Computed values

According to DFT (PBEsol), tetragonal CdMg4O5 [#119] (biaxial ε∥ = -2.4%, (001) plane) has a volume of 13 Å³ per atom.

According to r2SCAN meta-GGA, rock-salt InSb [#225] (uniaxial [111] strain of +0.5%) has an energy relative to the unstrained cell of 0.012 meV/atom and a uniaxial stress, positive in tension of 0.071 GPa.

At the SevenNet-l3i5 (machine-learned potential) level, tetragonal AlP2Ti [#115] shows an elastic constant C44 of 31.91 GPa, a Poisson's ratio (Hill average) of 0.375, a longitudinal speed of sound in a polycrystal of 6.893 km/s, a transverse speed of sound in a polycrystal of 3.078 km/s and an elastic Debye temperature of 371.0 K.

According to DFT (PBE), tetragonal IrMn3N [#115] (uniaxial [100] strain of -1.6%) has a net magnetic moment of 0.0 μB per atom.

According to r2SCAN meta-GGA, orthorhombic Hf2N4TiZr [#65] (pressurized to 2 GPa) has a density of states within about 0.2 eV of the Fermi level of 0.334 states/eV per atom.

At the WC level, a sheet of Bi4Se5Te shows a theoretical band gap of 0.8 eV.

According to PET-OMat-S (machine-learned potential), M'-type GdO4Ta has a volume of 13 Å³ per atom. When it is measured, the volume is 12.61 Å³/atom (diffraction).

At the MACE-MPA-0 (machine-learned potential) level, monoclinic C5Ta3Zr2 [#12] (biaxial ε∥ = +1.5%, (001) plane) shows a volume of 12 Å³ per atom.

At the DFT (PBEsol) level, orthorhombic AsNbPTa [#25] (uniaxial [010] strain of -0.8%) shows a lattice constant a of 3.364 Å, a lattice constant b of 3.369 Å, a lattice constant c of 11.49 Å, a density of 9.687 g/cm³, a mean distance to the nearest neighbour of 2.539 Å and a shortest distance from P to its first shell of neighbours of 2.513 Å.

At the r2SCAN meta-GGA level, trigonal CdCuO2 [#156] shows a volume of 14 Å³ per atom.

According to DFT (PBEsol), ZnGeN2 [P21/c] has a static dielectric constant of 10.

At the PBE+U level, Gd3Ir7Au2 [R-3m] shows a volume of 19 Å³ per atom.

According to DFT (PBE), L10 CoPt [P4/mmm] has a density of states within about 0.2 eV of the Fermi level of 1.154 states/eV per atom, a mean Fermi velocity of 3.750 10⁵ m/s, a spin polarisation near the Fermi level of -65.55 %, a largest spin moment on one atom of 1.941 μB and an energy relative to the CuPt type structure of -57.32 meV/atom. Measurements on CoPt (P4/mmm) find an ordered moment of 1.7 μB (for Co, on a powder).

At the WC level, tetragonal InN2Sc [#123] shows a mean electron effective mass of 0.12 electron masses.

According to DFT-LDA, monoclinic I2MgO6 [#4] ([010]–[001] shear strain: +4.5%) (remark: doubtful: the k-points may have missed a band edge, or a crossing of bands) has a mean electron effective mass of 2.43 electron masses.

At the r2SCAN+rVV10 level, ScB2N3 [P63/mcm] (remark: doubtful: it includes the strain energy of another functional's geometry) shows a formation energy of -1.1 eV per atom.